## Sc₂Ni₆B (Fm3̄m), [110] axis strained uniaxially by +2.4%
DFT-r2SCAN results
volume per atom: 11.8 A^3/atom

## La8Y2Sb2SeS3 (C2/m)
DFT-PBEsol results
volume per atom: 29.0 A^3/atom

## 87R-SiC
DFT-HSE06 results
volume per atom: 10.3 A^3/atom
expt.: volume 10.34 Å³/atom (diffraction)

## Ni₃In₂Se₂ (R3̄m), +2% equibiaxial strain in (0001)
DFT-r2SCAN results
volume per atom: 17.6 A^3/atom

## MnCo₂Tl₃ (P4/mmm)
SevenNet-0 (machine-learned potential) results
volume per atom: 18.3 A^3/atom

## C₇H₅P (Pc)
HSE06+D3 results
volume per atom: 12.5 A^3/atom

## CuAu-type NiPt
DFT (LDA) results
volume per atom: 12.5 A^3/atom

## CsNbO₃ (P4mm)
WC results
volume per atom: 17.6 A^3/atom
expt.: CsNbO3 (P21/c): volume 18.67 Å³/atom (diffraction)

## Cu₄InSn₂Sb (Pmm2)
r2SCAN+rVV10 results
volume per atom: 17.9 A^3/atom

## Ca₂WO₄ (I4/mmm)
PET-OMat-S (machine-learned potential) results
volume per atom: 14.1 A^3/atom

## Zr3Se2Te4 (P-3m1)
r2SCAN+D3(BJ) results
volume per atom: 29.0 A^3/atom

## Ca₇In₃O₂ (Cmmm), 0.5 GPa
DFT-PBEsol results
volume per atom: 22.8 A^3/atom

## Mg₂GaN (R3̄m)
DFT-HSE06 results
volume per atom: 15.8 A^3/atom

## BeHgSn₂As₄ (I4̄)
DFT-PBEsol results
volume per atom: 24.8 A^3/atom

## Hg₃ZnSe₂Te₂ (R3m)
BEEF-vdW results
volume per atom: 33.1 A^3/atom

## Pb₂OPo (P4/nmm)
DFT-r2SCAN results
volume per atom: 28.1 A^3/atom

## NaAu2PO4 (I-42m)
SevenNet-0 (machine-learned potential) results
volume per atom: 14.2 A^3/atom

## In4Sb2Se9 (Cm)
PET-OMAD-S+D3(BJ) (machine-learned potential) results
volume per atom: 23.9 A^3/atom

## PtTlSe (C2/m)
DFT-PBEsol results
volume per atom: 24.4 A^3/atom

## Ge₇Si₂C₃ (P3m1)
DFT-PBEsol results
volume per atom: 16.4 A^3/atom

## Cu2TiSe2Te (Imm2)
PET-OMat-S (machine-learned potential) results
volume per atom: 23.8 A^3/atom

## Y₂ZnIn (Fm3̄m)
DFT-PBEsol results
volume per atom: 23.7 A^3/atom

## TiMn4Al (F-43m), -4.5% biaxial strain in the (111) plane
CHGNet 0.3.0 (machine-learned potential) results
volume per atom: 11.9 A^3/atom

## Ba₂PbBr₃I₃ (P3)
PET-OMAD-S (machine-learned potential) results
volume per atom: 34.1 A^3/atom

## MoSn₃S₇Te (P3m1)
r2SCAN+rVV10 results
volume per atom: 22.8 A^3/atom

## C₁₀H₆N₂O₄ (P1̄), 3 GPa
rVV10 results
volume per atom: 8.7 A^3/atom
expt.: C10H6N2O4 (P-1) at ambient pressure: volume 10.78 Å³/atom (diffraction)

## BiF₃ (P6₃/mmc)
DFT-PBEsol results
volume per atom: 12.8 A^3/atom
expt.: BiF3 (Fm-3m): volume 12.09 Å³/atom (295 K, diffraction)

## Mg2Cd2TeSe3 (P1)
DFT-PBEsol results
volume per atom: 28.6 A^3/atom

## RbTaI₆ (C2/m)
rev-vdW-DF2 results
volume per atom: 41.7 A^3/atom

## C13H16Ru (P212121), at 4 GPa
r2SCAN+D3(BJ) results
remark: doubtful: the cell isn't fully relaxed
volume per atom: 7.1 A^3/atom
expt.: C13H16Ru (P212121) at ambient pressure: volume 8.90 Å³/atom (150 K, diffraction)

## Ti₃Mo₄ (I4/mmm)
DFT-HSE06 results
volume per atom: 15.9 A^3/atom

## SiSn (P6₃mc), +1% equibiaxial strain in (0001)
GFN1-xTB (tight binding) results
volume per atom: 27.9 A^3/atom